Computed values

Compound, Space group, System, Theory, Remark, Maximum atom-resolved spin moment [μ_B], measured
Cu2FeAlO4, "P-3m1, trigonal", "(10-10) slab, 9.8 Å film", HSE06, -, 4.130, -
corundum-type V2O3, R-3c, -, HSE06, -, 1.896, ordered moment 1.2 μB (for V)
CoCu7, "P21/m, monoclinic", "(010) slab, 6.2 Å film", HSE06, doubtful: the result may have an error that comes from the set-up or the analysis, 2.084, -
delafossite LaCuO2, "R-3m, rhombohedral", "vanadium substitutional on copper, 1 in 8", r2SCAN+rVV10, "doubtful: differences from other cells or methods may come from unequal k-meshes, smearings or other settings", 1.475, -
Rb2RhF6, "P-3m1, trigonal", "(11-20) slab, 11.8 Å film", r2SCAN+D3(BJ), -, 0.683, -
MnCo3Ga4, "P4/mmm, tetragonal", -, GAM, -, 3.256, -
LiHAlPO5, "P-1, triclinic", "neutral aluminum vacancy (VAl) (site 1 of 2), 36-atom cell", PBEsol, "doubtful: differences from other cells or methods may come from unequal k-meshes, smearings or other settings", 0.269, -
Ti3FePd12, "P-6m2, hexagonal", -, PBEsol, -, 3.453, -
clinopyroxene SrCoGe2O6, -, -, HSE12, -, 2.740, -
MnAgAl2, P4/mmm, "(110) surface, 5.9 Å film", HSE06, -, 4.046, -
LaFe, "R-3m, rhombohedral", "(11-20) slab, 7.9 Å film", HSEsol, doubtful: the result may owe much to the strain of another method's geometry, 2.494, -
RbCrSe2, R3m, "(11-20) surface, 5.7 Å film", PBEsol, -, 3.096, -
Zn2PbMnO6, "R3, rhombohedral", -, PBEsol+U, -, 2.829, -
Cs2NaCrF6, "Fm-3m, cubic", "(110) slab, 6.1 Å film", HSEsol, -, 2.542, -
Ba2CN2I2, C2/m, "neutral C-on-I antisite, 28-atom cell", DD-r2SCANH, "doubtful: differences from other cells or methods may come from unequal k-meshes, smearings or other settings", 1.223, -
FePd2Ni5, "Pbam, orthorhombic", -, HISS, -, 3.529, -
Sc2FeS4, "I41/amd, tetragonal", -, r²SCAN, -, 3.443, -
potassium hexafluorogermanate, "P-3m1, trigonal", "neutral fluorine vacancy (VF), 27-atom cell", vdW-DF-cx, "doubtful: differences from other cells or methods may come from unequal k-meshes, smearings or other settings", 0.478, -
Rb2CaNiF6, "Fm-3m, cubic", -, LDA, -, 1.667, -
FeBi2F8, "C2/m, monoclinic", -, BEEF-vdW, -, 3.665, -
Cs2ReFBr5, I4mm, "(100) surface, 11.2 Å film", PBEsol, not the ground state, 1.512, -
MgMn2SnO6, R3, -, PBEsol+U, -, 4.454, -
Rb5NaO2Te, "P4/mmm, tetragonal", "neutral rubidium vacancy (VRb) (12-fold site), 36-atom cell", r²SCAN, -, 0.413, -
ScAlN2, "Pm, monoclinic", "neutral aluminum vacancy (VAl) (site 1 of 4), 32-atom cell", HSE06, -, 0.512, -
nickel phosphorus triselenide, "C2/m, monoclinic", "two-dimensional crystal, 2 layers", r2SCAN+rVV10, not the ground state, 1.366, -
Rb2NaMnO4, "P21/m, monoclinic", -, PBEsol, -, 1.444, -
NpAl4, "Imma, orthorhombic", "(100) slab, 4.4 Å film", r²SCAN, not the ground state; doubtful: the result may have an error that comes from the set-up or the analysis, 3.792, -
FrRuF6, "R-3m, rhombohedral", -, r²SCAN, -, 1.841, -
α-manganese(III) oxide, "Ia-3, cubic", -, WC+U, -, 3.719, "Mn2O3 (Pbca): ordered moment 3.1 μB (for Mn, 2 K, neutron powder diffraction)"
Sr5Ca3Si4, Pm, "neutral Sr vacancy (site 1 of 5), 24-atom cell", r²SCAN, "doubtful: differences from other cells or methods may come from unequal k-meshes, smearings or other settings", 0.392, -
KScRu2O6, "Imm2, orthorhombic", "(100) slab, 5.6 Å film", HSEsol, -, 1.133, -
TaMnFeSn, F-43m, "(110) surface, 10.7 Å film", PBEsol, -, 2.910, -